Simulation summary

Task: estimate the HSE06 result for monoclinic InMnF3(100) surface (No. 12) (21.6 Å thick) (remark: not the ground state).
Answer: E_surf 0.19 J/m2

Task: estimate the GGA-PBEsol result for monoclinic Ti2NbPd8 (No. 12).
Answer: atomic volume 14.8 A^3/atom

Q: What does HISS+SOC give for a (101)-oriented film of BaPt4Al4 (≈8-Å-thick layer, indices in the ordered crystal's lattice basis)?
A: The work function φ is 4.28 eV.

Q: What does HISS give for Y2NiZn (P4/mmm)?
A: The theoretical bandgap energy is 0.00 eV.

Task: estimate the HSE06 result for monoclinic Cs3KLi2Sb2 (No. 6).
Answer: formation energy referenced to the Cmcm phases of K2LiSb and Cs2LiSb 9.788 meV per atom

Task: estimate the HSE06 result for rhombohedral In2Ga2PSb3(11-20) surface (No. 166) (7.9 Å thick).
Answer: work function φ 4.57 eV

Q: What does GGA-PBEsol give for Hf substituting for Y (5-fold site) in Y4C5 (Pbam) (1 in 16) (remark: doubtful: the cells may differ in a second way, such as a distortion that only some of them made, so their differences needn't come from the stated change)?
A: The density of states N(E) averaged over approximately EF ± 0.4 eV is 0.308 states/eV per atom.

Q: What does r²SCAN+D3(BJ) give for the point defect V_Sr^0 (site 1 of 2) in tetragonal Sr8AuP5 (No. 82) (28-atom simulation cell)?
A: The theoretical maximum gap around the Fermi energy is 0.902 eV and the theoretical electronic gap between occupied and empty levels is 0.031 eV.

Task: estimate the PET-OMat-S (machine-learned potential) result for InBiSb2Ga2Te9 (Cm) (remark: doubtful: it includes the strain energy of another functional's geometry).
Answer: formation energy referenced to the C2/m phases of Bi2Sb2Ga2Te9 and In2Sb2Ga2Te9 17.49 meV per atom

Q: What does HSE06 give for orthorhombic Au3Sb2(010) surface (No. 72) (17.0 Å thick)?
A: The theoretical bandgap energy is 0.00 eV.

Q: What does PET-OMat-S (machine-learned potential) give for the point defect W_Cu in chalcopyrite CuAlTe2 (1/8 substitution)?
A: The substitution energy is 4.66 eV.

Q: What does r²SCAN give for the point defect V_Ga^0 (next to 5 Ga) in tetragonal BaPdGa6 (No. 123) (32-atom simulation cell)?
A: The density of states N(E) averaged over approximately EF ± 0.4 eV is 0.353 states/eV per atom.

Q: What does rVV10 give for the point defect B_Pt in sudovikovite (PtSe2) (1/9 substitution)?
A: The substitution energy is 2.64 eV.

Task: estimate the HSE06 result for the point defect W_Nb in cubic NbV2 (No. 227) (1/8 substitution).
Answer: density of states N(E) averaged over approximately EF ± 0.4 eV 0.950 states/eV per atom

Q: What does r²SCAN give for the point defect In_Sn (site 4 of 8) in trigonal AuCuSn2 (No. 156) (1/24 substitution)?
A: The lattice parameter a is 4.251 angstrom, the c-axis lattice parameter is 21.12 angstrom, the ⟨d⟩ from the doped site to its 6 NNs is 2.796 angstrom and the ΔV/V (per-atom volumes) is -0.139 %.

Q: What does r²SCAN+rVV10 give for the point defect V_As^0 in tetragonal AuAsO4 (No. 82) (48-atom simulation cell)?
A: The cell spin magnetic moment is 5 μ_B and the max. atomic spin moment ms is 0.964 μ_B.

Experimentally, bulk Cu2SiS3 (Cc) has a band gap of 2.56 eV (powder).
Task: estimate the GGA-PBEsol result for orthorhombic Cu2SiS3(010) surface (No. 43) (11.0 Å thick).
Answer: theoretical direct band gap 1.112 eV

When undoped ZnTe (F-43m) is measured, the band gap is 2.26 eV (bulk).
Q: What does evGW0@r²SCAN give for Mo substituting for Zn in ZnTe (P6422) (1 in 12)?
A: The theoretical maximum gap around the Fermi energy is 0.546 eV and the theoretical electronic gap between occupied and empty levels is 0.546 eV.

Task: estimate the LDA result for the point defect Si_Ge (site 7 of 7) in orthorhombic ordered Sn0.125Ge0.875 (No. 44) (1/28 substitution).
Answer: density of states N(E) averaged over approximately EF ± 0.4 eV 0.090 states/eV per atom

Task: estimate the r²SCAN+D3(BJ) result for the (010) surface of BaMo2F8 (Immm) (8.3 Å film) (remark: not the ground state).
Answer: E_surf 0.23 J/m2

Q: What does SOGGA give for the point defect V_Si^0 (5-fold site) in tetragonal La2Ir4CuSi3 (No. 115) (30-atom supercell, elemental reference states) (remark: doubtful: it includes the strain energy of another functional's geometry)?
A: The E_f is 4.38 eV.

Task: estimate the GGA-PBEsol result for monoclinic Pb6S2SeTe3(010) surface (No. 12) (13.2 Å thick).
Answer: E_surf 0.37 J/m2

Task: estimate the LDA result for the (101) surface of Ni5Cu (P4/mmm) (7.2 Å film) (remark: doubtful: it includes the strain energy of another functional's geometry).
Answer: E_surf 3.19 J/m2

Q: What does r²SCAN give for orthorhombic Y4Zr4BiSb3 (No. 38)?
A: The atomic volume is 25.7 A^3/atom.

Q: What does HSE06 give for a (10-10)-oriented film of ZrNiAuAl (approximately 11 Å thick, with Zn on the outermost Au sites)?
A: The theoretical bandgap energy is 0.00 eV.

Q: What does r²SCAN give for orthorhombic Zr3Ni(100) surface (No. 63) (8.0 Å thick)?
A: The work function φ is 3.33 eV.

Task: estimate the PBEsol+D3(BJ) result for the point defect Sr_Ba in rhombohedral BaSi2 (No. 166) (1/8 substitution).
Answer: density of states N(E) averaged over approximately EF ± 0.4 eV 0.331 states/eV per atom

Task: estimate the r²SCAN result for the point defect He_i^0 in orthorhombic CaZn (No. 63) (Zn-rich case, periodic cell with 24 atoms).
Answer: E_f 1.00 eV

Q: What does r²SCAN+rVV10 give for the point defect P_In^0 (site 1 of 4) in rhombohedral ordered In0.5Ga0.5P (No. 160) (48-atom simulation cell)?
A: The cell spin magnetic moment is 0.000 μ_B and the max. atomic spin moment ms is 0.000 μ_B.

Task: estimate the r²SCAN result for Pd substituting for Ge in diamond-cubic Ge (Fd-3m) (1 in 54).
Answer: lattice parameter a 5.674 angstrom, ⟨d⟩ from the doped site to its 4 NNs 2.419 angstrom and ΔV/V (per-atom volumes) 0.010 %

Q: What does GGA-PBEsol give for tetragonal AgCuZn2(100) surface (No. 119) (3.7 Å thick) (remark: doubtful)?
A: The density of states N(E) averaged over approximately EF ± 0.2 eV is 0.438 states/eV per atom.

In experiments on ZrSe3 (P21/m), the optical gap is 1.25 eV (ZrSe3 type).
Q: What does HSE06+D3(BJ) give for monoclinic ZrSe3 (No. 11)?
A: The theoretical maximum gap around the Fermi energy is 1.051 eV and the theoretical electronic gap between occupied and empty levels is 1.051 eV.